Calculated properties

* orthorhombic Sn3Si6C (space group Imm2, no. 44), -0.5% biaxial strain parallel to (001): PBEsol atomic volume 21 Å^3/atom
* orthorhombic Sc4SiSe3 (space group Cmmm, no. 65): PBEsol atomic volume 20 Å^3/atom
* Li6PO5Cl (space group F-43m): HSE06 atomic volume 11 Å^3/atom
* orthorhombic NdNiAl2 (space group Cmcm, no. 63), uniaxial [001] strain of +2%: PET-OMat-S (machine-learned potential) atomic volume 19 Å^3/atom
* triclinic SnC2N2Se2 (space group P-1, no. 2), pressure: 1 GPa: rev-vdW-DF2 atomic volume 20 Å^3/atom
* orthorhombic CaAu5Si2 (space group Immm, no. 71), uniaxial [010] strain of +0.5%: PET-MAD-S 1.6 (machine-learned potential) atomic volume 19 Å^3/atom
* orthorhombic Ba3GeAlSn2 (space group Imm2, no. 44), uniaxial [100] strain of -1.5%: r2SCAN+D3(BJ) atomic volume 34 Å^3/atom
* Rb2PdH6 (space group Fm-3m), -0.5% biaxial strain in the (001) plane: r²SCAN atomic volume 17 Å^3/atom
* Ba3Cu4Sb4 (space group C2/m), at 4 GPa: MACE-MPA-0 (machine-learned potential) atomic volume 25 Å^3/atom
* zinc-blende AlAs (space group F-43m): SCAN atomic volume 23 Å^3/atom; vs expt.: volume = 22.67 Å³/atom (diffraction)
* sphalerite-type cadmium selenide, uniaxial [111] strain of +1.5%: HSE06 atomic volume 29 Å^3/atom; vs expt.: unstrained CdSe (P63mc): volume = 28.05 Å³/atom (diffraction)
* FePt3 (space group I4/mmm): HSE06 (remark: doubtful) atomic volume 15 Å^3/atom; vs expt.: FePt3 (Pm-3m): volume = 14.42 Å³/atom (diffraction)
* Pb4MgS2Se3 (space group R-3m): PBEsol atomic volume 26 Å^3/atom
* trigonal Cs2FeF6 (space group P-3m1, no. 164), spins antiparallel between neighbouring (10-10) planes: PBEsol atomic volume 18 Å^3/atom
* tetragonal Sr2IrPtSi2 (space group P-4m2, no. 115): r²SCAN atomic volume 25 Å^3/atom
* ScAg2O4 (space group I41/a), -1.5% uniaxial strain along [001]: PBEsol atomic volume 11 Å^3/atom
* Ni3Cu3Ga2 (space group Pmmm): HSE06 atomic volume 12 Å^3/atom
* rhombohedral In2Ga3Al2P7 (space group R3m, no. 160), uniaxial [1-100] strain of +1.5%: MACE-MPA-0 (machine-learned potential) atomic volume 23 Å^3/atom
* orthorhombic HfV2N (space group Cmmm, no. 65): mBEEF atomic volume 13 Å^3/atom
* monoclinic Ge3Si2C (space group Cm, no. 8), pressure: 12 GPa: r²SCAN atomic volume 16 Å^3/atom
* rhombohedral Co2Pt5Ni3Si5 (space group R3m, no. 160): r²SCAN atomic volume 14 Å^3/atom
* InGa3Sb2As2 (space group P3m1): r2SCAN+D3(BJ) atomic volume 27 Å^3/atom
* Ta2Si3 (space group C2/m): PBEsol atomic volume 15 Å^3/atom
* rhombohedral Hg4Cd3Se2Te5 (space group R3m, no. 160): r²SCAN atomic volume 34 Å^3/atom
* C10H10Br6IN2P (space group C2/m), at 2 GPa: r2SCAN+D3(BJ) atomic volume 14 Å^3/atom
* trigonal Zn6S4SeTe (space group P3m1, no. 156): r²SCAN atomic volume 21 Å^3/atom
* rhombohedral ordered Sn0.6Si0.4 (space group R3m, no. 160), uniaxial [11-20] strain of +0.8%: GFN1-xTB (tight binding) atomic volume 29 Å^3/atom
* tetragonal RuCu3Al5 (space group I-4m2, no. 119), uniaxial [100] strain of -2.4%: r²SCAN atomic volume 15 Å^3/atom
* monoclinic SnGe5 (space group P21/m, no. 11): MACE-MPA-0 (machine-learned potential) atomic volume 25 Å^3/atom
* tetragonal Cs2SiCl5Br (space group I4mm, no. 107): HSE06 atomic volume 32 Å^3/atom
* trigonal SrPdPO6 (space group P312, no. 149): HSE06 atomic volume 12 Å^3/atom
* orthorhombic TaNb2N3 (space group Immm, no. 71): SevenNet-l3i5 (machine-learned potential) atomic volume 11 Å^3/atom